formula, space group, method, remark, result, measured
PtPb4, Ccce, r2SCAN, -, mass per unit volume 12.21 g/cm3; mean NN distance 2.896 Å; lattice constant a 6.755 Å; lattice constant b 12.25 Å; c 6.734 Å; mean Pb-site bond distance (CN = 4) 3.102 Å, -
Cs2SnGeCl6, Pm, r2SCAN, -, mass per unit volume 3.137 g/cm3; mean NN distance 2.636 Å; lattice constant a 6.085 Å; lattice constant b 7.206 Å; c 8.424 Å; conventional-cell β 106.3 deg, -
SrAl2HfO6, P4/mmm, r2SCAN, -, mass per unit volume 6.938 g/cm3; mean NN distance 1.974 Å; lattice constant a 3.679 Å; c 7.359 Å; mean Sr-site bond distance (CN = 12) 2.719 Å, -
Hf2Ti2MoN5, "I4mm, #107", PBEsol, -, mass per unit volume 9.932 g/cm3; mean NN distance 2.136 Å; lattice constant a 3.074 Å; c 21.89 Å; mean Mo-site bond distance (CN = 6) 2.185 Å, -
Rb5PH2, "P4/mmm, #123", PBE+D3(BJ), -, mass per unit volume 2.611 g/cm3; mean NN distance 2.913 Å; lattice constant a 5.580 Å; mean Rb-site bond distance (CN = 2) 2.825 Å, -
HfSn3O8, Immm, PBE, -, mass per unit volume 7.243 g/cm3; mean NN distance 2.092 Å; lattice constant a 6.838 Å; lattice constant b 6.864 Å; c 12.95 Å; mean Sn-site bond distance (CN = 6) 2.096 Å, -
Nb2S5, P2/m, PBEsol, -, mass per unit volume 3.450 g/cm3; mean NN distance 2.372 Å; lattice constant a 4.857 Å; lattice constant b 4.726 Å; c 7.651 Å; conventional-cell β 108.5 deg, -
GeCSe4, "Cc, #9", PBE, -, mass per unit volume 4.060 g/cm3; mean NN distance 2.124 Å; lattice constant a 13.11 Å; lattice constant b 9.068 Å; c 5.853 Å; conventional-cell β 109.7 deg, -
ordered Mg0.25Cd0.5Hg0.25S, "Cm, #8", PBEsol, -, mass per unit volume 4.923 g/cm3; mean NN distance 2.487 Å; lattice constant a 13.61 Å; lattice constant b 4.116 Å; c 7.070 Å; conventional-cell β 100.2 deg, -
LaTiGe, "P4/nmm, #129", PBEsol, -, mass per unit volume 6.440 g/cm3; mean NN distance 2.820 Å; lattice constant a 4.118 Å; c 7.887 Å; mean La-site bond distance (CN = 9) 3.290 Å, a = 4.157 Å (powder X-ray diffraction)
ferrous orthosilicate, "I-42m, #121", LDA, not the ground state, mass per unit volume 4.295 g/cm3; mean NN distance 1.732 Å; lattice constant a 5.189 Å; c 5.852 Å; mean Fe-site bond distance (CN = 4) 1.974 Å, "Fe2SiO4 (fayalite (olivine), Pnma): density 4.39 g/cm³"
ordered Zr0.75Ti0.25O2, "I-42m, #121", PBE, -, mass per unit volume 5.494 g/cm3; mean NN distance 1.991 Å; lattice constant a 5.073 Å; c 10.56 Å; mean Ti-site bond distance (CN = 4) 1.863 Å, -
CSi3O8, "C2/m, #12", r2SCAN, -, mass per unit volume 4.063 g/cm3; mean NN distance 1.647 Å; lattice constant b 5.090 Å; c 4.212 Å; conventional-cell β 91.88 deg; mean C-site bond distance (CN = 6) 1.700 Å, -
RuNi2Si, Fm-3m, PBE, -, mass per unit volume 8.578 g/cm3; mean NN distance 2.493 Å; lattice constant a 5.758 Å; mean Si-site bond distance (CN = 8) 2.493 Å, -
Au2Ag3Pd3, P4mm, PBEsol, -, mass per unit volume 13.60 g/cm3; mean NN distance 2.792 Å; lattice constant a 3.976 Å; c 8.011 Å; mean Pd-site bond distance (CN = 12) 2.801 Å, -
CuAl, "R-3m, #166", PBEsol, -, mass per unit volume 5.611 g/cm3; mean NN distance 2.585 Å; lattice constant a 2.755 Å; c 12.23 Å; mean Al-site bond distance (CN = 6) 2.585 Å, "CuAl (η, C2/m): density 5.31 g/cm³"